Simulation summary

Crystal; Space group; System; Method; Mean atomic volume [Å³/atom]; measured
CaAgSb; #62; +1.5% biaxial strain in the (001) plane; r2SCAN+D4+SOC; 25.0; unstrained CaAgSb (Pnma): volume 24.75 Å³/atom (diffraction)
Fe₄CoPd₃; #123; -; r²SCAN; 13.2; -